[PET-MAD-S 1.6 (machine-learned potential)] Ge3 Pd3 Pt1 Si1 (Pm), under biaxial strain of -2% in the (001) plane: V/N = 15.6 Å³/atom
[LDA] PbHgS2 (R3m), at 3 GPa: V/N = 21.4 Å³/atom
[GGA-PBE] C14 NbMn2: V/N = 13.2 Å³/atom
[LDA] cubic CsPbCl3 (Pm-3m): V/N = 33.6 Å³/atom [measured: volume = 35.22 Å³/atom (diffraction)]
[GGA-PBEsol] Ag2 As2 Ba1 (I4/mmm), +3% axial strain in the [100] direction: V/N = 22.9 Å³/atom [measured: unstrained Ag2 As2 Ba1 (I4/mmm): volume = 23.02 Å³/atom (295 K, diffraction)]
[PBE+D3(BJ)] CuGaF2Cl2 (P4mm): V/N = 16.0 Å³/atom
[MACE-MPA-0 (machine-learned potential)] Ge1 Pd4 Si1 (P-6), under biaxial strain of -1.5% in the (0001) plane: V/N = 14.8 Å³/atom
[MACE-MPA-0 (machine-learned potential)] La1 Nb2 O8 Y1 (C2): V/N = 13.6 Å³/atom